- C<sub>14</sub>H<sub>22</sub>CuN<sub>4</sub> [P-1]: r²SCAN+D3(BJ) volume per atom 8.1 Å³/atom; vs expt.: volume = 8.91 Å³/atom (173 K, diffraction)
- BaPbNCl [Pmm2], under 6 GPa: r²SCAN maximum distance from Pb to its first-shell neighbors 2.285 angstrom, volume change -12.05 %